DFT results

(11-20) ScGaZnO4 surface (#160), 8.2 Å film
functional: r2SCAN
electron affinity: 3.00 eV

Y2CdSe4 (#141)
functional: PBEsol
lattice constant a: 8.221 Å
lattice constant c: 11.61 Å

Pt3PdBi8 (#148)
functional: PET-OMat-S (machine-learned potential)
bulk modulus: 68 GPa

(10-10) InGa5As6 surface (#157), 18.2 Å film
functional: HSE06@PBE
electron affinity: 3.78 eV

C15 CaAl2 (#227), substitutional lead impurity at the aluminum site, 1 in 32
functional: LDA
density of states within about 0.4 eV of the Fermi level: 0.480 states/eV per atom

(001) YGe3 surface (#63), 5.8 Å film
functional: r2SCAN
surface energy: 1.08 J/m2

CuGaS2 (copper gallium sulfide) (#156), (11-20) surface plane, 7.5 Å film
functional: LDA
remark: doubtful: it includes the strain energy of another functional's geometry
surface energy: 0.46 J/m2

SnGeSb2Te5 (Cm), (010) surface, 6.1 Å film
functional: PBEsol
mean distance to the nearest neighbour: 2.777 Å
distance between the film's outermost nuclei: 3.754 Å
shortest distance between two atoms: 2.720 Å

NiAs-type SnCu (P63/mmc), (10-10) surface, 3.6 Å film
functional: r2SCAN
density of states within about 0.2 eV of the Fermi level: 0.484 states/eV per atom

HfSeTe, sheet
functional: HSE06
ionization potential: 4.81 eV

YScN2 (#12), substitutional titanium impurity at the yttrium site, 12.5% Ti
functional: PW91
calculated gap between filled and empty levels: 0.000 eV

ZrN (zirconium nitride), (10-10) film, about 8 Å thick
functional: rev-vdW-DF2
density of states within about 0.2 eV of the Fermi level: 0.389 states/eV per atom

ZnP2 (zinc diphosphide), (001) film, about 14 Å thick
functional: PBE+D3(BJ)
electron affinity: 3.52 eV

cotunnite-type calcium hydride (#62)
functional: PBEsol
lattice constant a: 5.806 Å
lattice constant b: 3.531 Å
lattice constant c: 6.683 Å
measured: a = 5.995, b = 3.598, c = 6.806 Å (293 K, diffraction, on the paper's own axes)

Zr5AlSn3 (#193)
functional: PBEsol
density of states within about 0.4 eV of the Fermi level: 0.616 states/eV per atom

SnSi4Ge5 (#8)
functional: PW91
density of states within about 0.4 eV of the Fermi level: 0.069 states/eV per atom

CuZnO2 (P3m1), Ga substituting for Zn, 25% Ga
functional: r2SCAN
density of states within about 0.4 eV of the Fermi level: 0.527 states/eV per atom

HfSnSi2O8 (#71)
functional: PBE
electron effective mass: 0.34 m_e

La7Sc (P-6m2)
functional: PBEsol
transverse speed of sound in a polycrystal: 1.555 km/s
elastic Debye temperature: 160.9 K

CrNi2S4 (#227)
functional: PBEsol
volume: 14.7 Å³/atom

(100) ScGaO3 surface (#62), 8.1 Å film
functional: PBE
mean distance to the nearest neighbour: 1.948 Å
distance between the film's outermost nuclei: 7.074 Å
shortest distance between two atoms: 1.890 Å

MgMoO4 (magnesium molybdate) (#63)
functional: PBEsol
calculated band gap: 3.93 eV
measured: MgMoO4 (C2/m): optical gap = 4.97 eV (the energy at which the edge's Urbach tails converge, from 100 to 500 K, by optical absorption, on a single crystal)

WMo2S6 (Cm), sheet, 2 layers
functional: HSE06@PBE
remark: doubtful
electron affinity: 3.67 eV

CdMnS2 (#31)
functional: SevenNet-l3i5 (machine-learned potential)
volume: 24.1 Å³/atom